r2SCAN gives a neutral O interstitial in Rb2Ti6O13 (C2/m) (42-atom cell) a calculated largest eigenvalue gap in the neighborhood of the Fermi level of 3.121 eV and a calculated ε(lowest unoccupied) − ε(highest occupied) of 3.121 eV.
DD-r2SCANH predicts that ferroelectric orthorhombic HfO2 has a calculated largest eigenvalue gap in the neighborhood of the Fermi level of 6.877 eV and a calculated ε(lowest unoccupied) − ε(highest occupied) of 6.877 eV. In experiments on HfO2 (phase not stated), the band gap is 6.0 eV (gate dielectric).
r2SCAN+D3(BJ) predicts that Zr replacing Y (ZrY) (next to 1 Cl) in Y2I2Cl (C2/m, monoclinic) (1 of 12 replaced) has a calculated largest eigenvalue gap in the neighborhood of the Fermi level of 0.731 eV and a calculated ε(lowest unoccupied) − ε(highest occupied) of 0.731 eV.
HSE06 gives a neutral Sn vacancy (VSn) (next to 1 S and 5 Se) in a sheet of Sn3S2Se4 (calculated in a cell of 27 atoms) a calculated largest eigenvalue gap in the neighborhood of the Fermi level of 1.335 eV and a calculated ε(lowest unoccupied) − ε(highest occupied) of 1.335 eV.
HSE06 predicts that a neutral O interstitial in CsAgO (I4/mmm) (36-atom cell) (remark: doubtful) has a calculated largest eigenvalue gap in the neighborhood of the Fermi level of 1.495 eV.
RS-DDH gives Mg3Cd2Zn3O8 (Cm, monoclinic) a calculated largest eigenvalue gap in the neighborhood of the Fermi level of 2.828 eV and a calculated ε(lowest unoccupied) − ε(highest occupied) of 2.828 eV.
rSCAN gives LaH2I (P-3m1) a calculated largest eigenvalue gap in the neighborhood of the Fermi level of 2.499 eV and a calculated ε(lowest unoccupied) − ε(highest occupied) of 2.499 eV.
HSE06 gives Co replacing Cu (CoCu) in Cu3TaS3Te (R3m, rhombohedral) (1 of 12 replaced) a calculated largest eigenvalue gap in the neighborhood of the Fermi level of 2.348 eV, a calculated ε(lowest unoccupied) − ε(highest occupied) of 2.348 eV, a total spin magnetic moment of the cell of 2 μ_B and a maximum spin magnetic moment on a single atom of 1.940 μ_B.
r2SCAN+rVV10 predicts that Pt replacing B (PtB) in AgBC4N4 (P-43m, cubic) (1 of 4 replaced) has a calculated largest eigenvalue gap in the neighborhood of the Fermi level of 3.467 eV and a calculated ε(lowest unoccupied) − ε(highest occupied) of 0.000 eV.
HSE06 gives Cl substituting for Br in Ba3InSe4Br (Fmmm) (1 in 4) a calculated largest eigenvalue gap in the neighborhood of the Fermi level of 3.225 eV and a calculated ε(lowest unoccupied) − ε(highest occupied) of 3.225 eV.
GW (G0W0@r2SCAN) predicts that Hg substituting for Zn (site 5 of 5) in CdZn5Se4Te2 (Cm) (1 in 15) has a calculated largest eigenvalue gap in the neighborhood of the Fermi level of 1.511 eV and a calculated ε(lowest unoccupied) − ε(highest occupied) of 1.511 eV.
HSE06 predicts that Si replacing O (SiO) (site 3 of 3) in SrTa4O11 (P6322, hexagonal) (1 of 22 replaced) has a calculated largest eigenvalue gap in the neighborhood of the Fermi level of 2.855 eV and a calculated ε(lowest unoccupied) − ε(highest occupied) of 1.286 eV.
LDA gives a neutral Se-on-S antisite (SeS) (site 2 of 2) in Cd5S3Se2 (C2, monoclinic) (calculated in a cell of 30 atoms) a calculated largest eigenvalue gap in the neighborhood of the Fermi level of 0.522 eV and a calculated ε(lowest unoccupied) − ε(highest occupied) of 0.522 eV.
HISS gives Si replacing P (SiP) in Fe2P2O7 (C2/m, monoclinic) (1 of 6 replaced) (remark: doubtful: the cells may differ in a second way, such as a distortion that only some of them made, so their differences needn't come from the stated change) a calculated largest eigenvalue gap in the neighborhood of the Fermi level of 2.732 eV and a calculated ε(lowest unoccupied) − ε(highest occupied) of 0.459 eV.
PBEsol predicts that a neutral As vacancy in GaBAs2 (I-42d) (64-atom cell) has a calculated largest eigenvalue gap in the neighborhood of the Fermi level of 0.756 eV and a calculated ε(lowest unoccupied) − ε(highest occupied) of 0.000 eV.
M06-SX gives P substituting for Sb in GaAl5As5Sb (P3m1) (1 in 4) a calculated largest eigenvalue gap in the neighborhood of the Fermi level of 1.435 eV and a calculated ε(lowest unoccupied) − ε(highest occupied) of 1.435 eV.
HSE06 gives Mg replacing In (MgIn) (site 1 of 5) in In5GaPSb5 (Cm, monoclinic) (1 of 15 replaced) a calculated largest eigenvalue gap in the neighborhood of the Fermi level of 0.248 eV and a calculated ε(lowest unoccupied) − ε(highest occupied) of 0.000 eV.
HSE06 predicts that Al replacing Ge (AlGe) in La2NiGeO6 (C2/m, monoclinic) (1 of 4 replaced) (remark: not the ground state) has a calculated largest eigenvalue gap in the neighborhood of the Fermi level of 3.424 eV, a calculated ε(lowest unoccupied) − ε(highest occupied) of 0.000 eV, a total spin magnetic moment of the cell of 7 μ_B and a maximum spin magnetic moment on a single atom of 1.681 μ_B.
evGW@r2SCAN predicts that Mg3SnSe4 (I-42m, tetragonal) has a calculated largest eigenvalue gap in the neighborhood of the Fermi level of 2.125 eV and a calculated ε(lowest unoccupied) − ε(highest occupied) of 2.125 eV.
DD-RSH-CAM predicts that a neutral Al vacancy (VAl) (site 5 of 5) in Ga2Al5P4As3 (P1, triclinic) (calculated in a cell of 28 atoms) has a calculated largest eigenvalue gap in the neighborhood of the Fermi level of 1.419 eV and a calculated ε(lowest unoccupied) − ε(highest occupied) of 0.000 eV.
r2SCAN0 gives bromellite (BeO) a calculated largest eigenvalue gap in the neighborhood of the Fermi level of 10.90 eV and a calculated ε(lowest unoccupied) − ε(highest occupied) of 10.90 eV. When it is measured, the band gap is 10.6 eV (wurtzite).
HISS gives ZnN6 (C2, monoclinic) a calculated largest eigenvalue gap in the neighborhood of the Fermi level of 5.960 eV and a calculated ε(lowest unoccupied) − ε(highest occupied) of 5.960 eV.
vdW-DF3-opt1 gives Ga substituting for Mg in Rb3MgH5 (I4/mcm) (1 in 4) a calculated largest eigenvalue gap in the neighborhood of the Fermi level of 2.752 eV and a calculated ε(lowest unoccupied) − ε(highest occupied) of 0.000 eV.
rev-vdW-DF2 gives HgZn5S5Se (P3m1) a calculated largest eigenvalue gap in the neighborhood of the Fermi level of 0.879 eV and a calculated ε(lowest unoccupied) − ε(highest occupied) of 0.879 eV.
r2SCAN+rVV10 gives Hg replacing Cu (HgCu) in Cu2MnGeS4 (I-42m, tetragonal) (1 of 8 replaced) a calculated largest eigenvalue gap in the neighborhood of the Fermi level of 0.341 eV and a calculated ε(lowest unoccupied) − ε(highest occupied) of 0.000 eV. In experiments on undoped Cu2MnGeS4 (orthorhombic wurtz-stannite, Pmn21), the band gap is 2.21 eV (powder, diffuse reflectance UV-vis-NIR).
HSE06 gives C replacing O (CO) in zircon (ZrSiO4) (1 of 24 replaced) a calculated largest eigenvalue gap in the neighborhood of the Fermi level of 2.717 eV, a calculated ε(lowest unoccupied) − ε(highest occupied) of 2.717 eV, a total spin magnetic moment of the cell of 2 μ_B and a maximum spin magnetic moment on a single atom of 0.909 μ_B. As measured, undoped ZrSiO4 (body-centred tetragonal, I41/amd) has a band gap of 6.5 eV (approximate).
HSE06 gives a neutral Kr interstitial in LiBr (F-43m) (54-atom cell) a calculated largest eigenvalue gap in the neighborhood of the Fermi level of 5.233 eV and a calculated ε(lowest unoccupied) − ε(highest occupied) of 5.233 eV. Experiment gives undoped LiBr (Fm-3m) a band gap of 7.9 eV.
HISS gives Pb replacing Si (PbSi) (site 5 of 5) in Si5GeSn4 (C2, monoclinic) (1 of 15 replaced) a calculated largest eigenvalue gap in the neighborhood of the Fermi level of 0.740 eV and a calculated ε(lowest unoccupied) − ε(highest occupied) of 0.740 eV.
PBE0 gives LiSrBO3 (P21/c, monoclinic) a calculated largest eigenvalue gap in the neighborhood of the Fermi level of 6.969 eV and a calculated ε(lowest unoccupied) − ε(highest occupied) of 6.969 eV. In the lab, LiSrBO3 (P21/c) shows an optical gap of 5.81 eV (powder, Gd-doped phosphor study, sol-gel, diffuse reflectance).
HSE06 predicts that Se replacing Ag (SeAg) (site 2 of 2) in Ag3AsS4 (Pmn21, orthorhombic) (1 of 12 replaced) has a calculated largest eigenvalue gap in the neighborhood of the Fermi level of 1.249 eV, a calculated ε(lowest unoccupied) − ε(highest occupied) of 1.249 eV, a total spin magnetic moment of the cell of 1 μ_B and a maximum spin magnetic moment on a single atom of 0.329 μ_B.
HSE06 gives Cl substituting for Te (next to 5 Pb and 1 Sn) in Pb6SnTe7 (R-3) (1 in 14) (remark: doubtful: the cells may differ in a second way, such as a distortion that only some of them made, so their differences needn't come from the stated change) a calculated largest eigenvalue gap in the neighborhood of the Fermi level of 1.046 eV.
HSE06 predicts that HfZr3O8 (I-42m, tetragonal) has a calculated largest eigenvalue gap in the neighborhood of the Fermi level of 5.823 eV and a calculated ε(lowest unoccupied) − ε(highest occupied) of 5.823 eV.